First-principles data

Task: estimate the r2SCAN result for α-AlAsO$_4$.
Answer: compression modulus 35 GPa
Measurements on AlAsO4 (P3121) find a bulk modulus of 36 GPa (low-quartz type, single crystal, single-crystal X-ray diffraction in diamond-anvil cell).

Task: estimate the r2SCAN result for orthorhombic B$_2$CO [Pmn2$_1$].
Answer: modulus of rigidity 166 GPa and tensile modulus 387 GPa

Task: estimate the r2SCAN+U result for orthorhombic TiGeO$_2$ [Pmmn].
Answer: ΔE$_f$ -2.24 eV/atom

Q: What does r2SCAN give for orthorhombic Nb$_2$VS$_4$ [Pnnm]?
A: The compression modulus is 102 GPa.

Q: What does r2SCAN+U give for orthorhombic AlMo(BO$_3$)$_2$ [Pnn2]?
A: The modulus of rigidity is 86 GPa and the tensile modulus is 221 GPa.

Task: estimate the PET-MAD, harmonic, on a structure that the potential relaxed and DFT didn't result for orthorhombic Ba$_2$Ag$_4$O$_3$ [Cmcm].
Answer: MLIP-predicted lowest ω$_{opt}$(Γ) (< 0 if imaginary) 26 cm-1, MLIP highest zone-center phonon frequency without the non-analytical correction 506 cm-1, phonon ω$_{min}$ over cell-doubling q (ML potential, < 0 if imaginary) -29 cm-1, frequency of the most unstable phonon mode with a machine-learned interatomic potential (negative, or 0 if all modes are stable) -29 cm-1 and highest phonon frequency from a machine-learned interatomic potential 506 cm-1

Q: What does r2SCAN give for hexagonal Zr$_5$Ge$_3$ [P6$_3$/mcm]?
A: The mass density is 7.05 g/cm3, the decomposition energy (negative if stable) is -13 meV per atom, the cohesive energy per atom is 5.89 eV/atom and the total density of states (TDOS) at E$_F$ is 0.42 per eV per atom.
In the lab, it shows a density of 7.29 g/cm³ (Mn5Si3 type, x-ray density).

Q: What does r2SCAN give for rhombohedral YSc(BO$_3$)$_2$ [R$\bar{3}$]?
A: The mean atomic volume is 10.9 Å³/atom.